First-principles data

DFT (PBEsol) run on HgZnS2 (11-20) surface [P3m1], d_slab = 5.9 Å finished: mean distance to the nearest neighbour = 2.322 Å, distance between the film's outermost nuclei = 4.427 Å, shortest distance between two atoms = 2.244 Å
DFT (PBEsol) run on rock-salt ZrN, Pb atom occupying a Zr lattice site (Pb_Zr), substitution level 1/16 finished: substitution energy = 7.12 eV
DFT (PBEsol) run on RuPdGe2 [P21] (remark: doubtful) finished: density of states within about 0.2 eV of the Fermi level = 0.190 states/eV per atom
PBEsol+D3(BJ) run on Bi2SSeTe [R3m], atomically thin sheet, 3-layer (remark: doubtful) finished: electron affinity = 4.53 eV
MACE-MPA-0 (machine-learned potential) run on Ga3Sc2AlN6 [P31m] finished: formation energy = -1.04 eV/atom
DFT (PBE) run on phenacite-type Ge3N4, neutral H in an interstitial position (H_i), supercell of 28 atoms, under germanium-rich conditions finished: formation energy = 1.73 eV
DFT (r2SCAN) run on HfSnS4 [Imma], neutral vacancy on the S sublattice (V_S) (next to 1 Hf and 2 Sn), 24-atom simulation cell finished: mean outward shift of the defect site's first shell of neighbours = 0.143 Å, largest shift of a host atom = 0.445 Å
DFT (PBE) run on TiRe [Cmmm] finished: volume = 15.3 Å³/atom [measured: TiRe (Pm-3m): volume = 14.95 Å³/atom (diffraction)]
DFT (PBEsol) run on MoRu [P-6m2] finished: density of states within about 0.2 eV of the Fermi level = 0.896 states/eV per atom, mean Fermi velocity = 5.085 10⁵ m/s
DFT (r2SCAN) run on Ta3MoO6 [R3] finished: formation energy = -2.19 eV/atom
DFT (r2SCAN) run on CsRbO2 [Imm2] finished: electron effective mass = 0.62 m_e
DFT (r2SCAN) run on CoPt, (11-20) film, about 8 Å thick ({110} on the underlying cubic axes) finished: density of states within about 0.2 eV of the Fermi level = 0.949 states/eV per atom, spin polarisation near the Fermi level = -73.30 %, largest spin moment on one atom = 2.192 μB